At the DD-r²SCANH level, KNa3TiS4 (P-43m) shows a calculated lowest direct band-gap energy E_dir of 5.579 eV. According to HSE06 hybrid DFT, monoclinic Be2Ge2PBiAs2 (C2) has a calculated band gap Eg of 0.76 eV. According to MACE-MPA-0 (machine-learned potential), monoclinic Zr3TaSi4 (Pm) has an E_form of -0.82 eV/atom. According to r2SCAN meta-GGA, orthorhombic Pb2HfTiO6 (Imm2) has a calculated lowest direct band-gap energy E_dir of 2.408 eV. According to DD-r²SCANH, LaHfTaO6 (P42nm) has a calculated lowest direct band-gap energy E_dir of 5.693 eV. According to PET-OMat-S (machine-learned potential), tetragonal TaCo3Zn2 (P4/mmm) has a bulk modulus B of 165 GPa. According to r2SCAN meta-GGA, monoclinic Li2PbGeS3Se (Cm) ((010) plane strained biaxially by -1%) has a strain energy of 0.996 meV/atom and an average of the two in-plane principal stresses (tension taken as positive) of -0.743 GPa. At the HSE06 hybrid DFT level, monoclinic BaSr7Si16 (Pm) shows a calculated lowest direct band-gap energy E_dir of 1.238 eV. According to r²SCAN+D3(BJ)-ATM, CdSiBr6 (R-3) has a CBM effective mass of 0.34 m_e. At the r2SCAN meta-GGA level, rhombohedral Ti2AlN (R3m) shows an electronic density of states near the Fermi level (within about 0.2 eV) of 0.440 states/eV per atom, a mean Fermi speed of 3.799 10⁵ m/s, a direction-averaged ωp of 3.867 eV, an unscreened plasma energy in the basal plane of 4.267 eV, an ωp ∥ c of 2.904 eV and a mean ρ0 × λ over crystal directions of 14.33 10⁻¹⁶ Ω m². At the OFR2 level, Zr3Au2Cd (P4/mmm) (on the lattice of Zr3Au2In) shows an electronic density of states near the Fermi level (within about 0.2 eV) of 1.123 states/eV per atom. According to r2SCAN meta-GGA, rhombohedral BeCd3TeS3 (R3m) (in the BeHg3TeS3 lattice) has a calculated lowest direct band-gap energy E_dir of 1.494 eV. According to MACE-MPA-0 (machine-learned potential), orthorhombic ScHf2N2 (Immm) has a Hill-averaged shear modulus GH of 99.09 GPa, a polycrystalline Young's modulus (Hill) of 248.6 GPa, a Poisson's ratio (Hill) of 0.254, an aggregate compressional wave velocity VP of 5.417 km/s, a transverse elastic wave velocity in the polycrystal of 3.109 km/s and a Debye characteristic temperature from elastic data of 427.3 K. At the HISS level, W3MoS2Se6 (P3m1) (+1.5% biaxial strain in the (0001) plane) shows a calculated lowest direct band-gap energy E_dir of 0.843 eV. At the r2SCAN meta-GGA level, Sr2Au2ZnSi5 (Amm2) (remark: without LO-TO splitting) shows a maximum zone-center phonon frequency (no LO-TO splitting) of 351 cm-1. According to SevenNet-0 (machine-learned potential), orthorhombic KZrF5 (Immm) has an E_form of -3.46 eV/atom. According to r2SCAN meta-GGA, tetragonal HfAgCu (I4mm) has a lowest optical phonon frequency at Γ (imaginary shown as negative) of 128.3 cm-1. According to HISS, cubic NaAg3HfSe4 (P-43m) has a calculated lowest direct band-gap energy E_dir of 3.008 eV. At the r2SCAN meta-GGA level, trigonal ZrFe5O3 (P31m) (remark: without LO-TO splitting) shows a maximum zone-center phonon frequency (no LO-TO splitting) of 549 cm-1. According to PBE0, orthorhombic Be2HgSSe2 (Cmc21) has a calculated lowest direct band-gap energy E_dir of 3.534 eV, a Hill-averaged shear modulus GH of 40.58 GPa, a polycrystalline Young's modulus (Hill) of 102.8 GPa, a Poisson's ratio (Hill) of 0.267, an aggregate compressional wave velocity VP of 4.669 km/s and a transverse elastic wave velocity in the polycrystal of 2.633 km/s. According to DFT-LDA, hexagonal CsZnP (P63/mmc) has an elastic constant C33 of 71.82 GPa, an elastic constant C44 of 18.45 GPa, a Poisson's ratio (Hill) of 0.232, an aggregate compressional wave velocity VP of 4.105 km/s, a transverse elastic wave velocity in the polycrystal of 2.425 km/s and a Debye characteristic temperature from elastic data of 269.0 K. According to r²SCAN50, monoclinic AgGaTe2O8 (C2/m) has a calculated lowest direct band-gap energy E_dir of 6.074 eV. According to LDA+U, Ni3V2O8 (Cmce) has a maximum local spin moment of 1.684 Bohr magnetons. In experiments on it, the ordered moment is 2.28 μB (single crystal, for Ni, 0.1 K, single-crystal neutron diffraction). According to SOGGA, tetragonal Be2SSe (P-4m2) (under 3 GPa pressure) has a lowest optical phonon frequency at Γ (imaginary shown as negative) of 174.6 cm-1. According to r2SCAN meta-GGA, orthorhombic Zn3SeTe2 (Imm2) has a lowest optical phonon frequency at Γ (imaginary shown as negative) of 57.12 cm-1, a lattice thermal conductivity (κxx + κyy + κzz)/3 at room temperature of 11.60 W/m·K and an average lattice thermal conductivity of the isotopically pure crystal at room temperature of 12.09 W/m·K. At the HSEsol level, Sc2HfCu2 (P-3m1) (on the lattice of Sc2HfIr2) shows a calculated band gap Eg of 0.00 eV. According to r²SCAN+SOC, BaZnAl3 (I4mm) has an E_form of -0.29 eV/atom. At the PET-OMat-S (machine-learned potential) level, CdTa3B8 (P6/mmm) shows a lowest optical phonon frequency at Γ (imaginary shown as negative) of -73.70 cm-1. At the r2SCAN meta-GGA level, monoclinic Sn3HfO8 (C2/m) (in the Sn3GeO8 lattice) shows an average nearest-neighbor distance of 2.009 angstrom and a mean distance between the hafnium site and the 6 closest atoms of 2.041 angstrom. At the HSE12s level, tetragonal LaAgMgAl4 (P4/mmm) shows a volume per atom of 21.4 Å3/atom. According to DFT (PBEsol), monoclinic In5GaAs2Sb4 (C2) ((001) plane strained biaxially by +3%) has a lowest optical phonon frequency at Γ (imaginary shown as negative) of 40.82 cm-1. According to B3PW91, monoclinic ScInGa2N4 (C2/m) (in the ScInAl2N4 lattice) has a calculated lowest direct band-gap energy E_dir of 3.659 eV.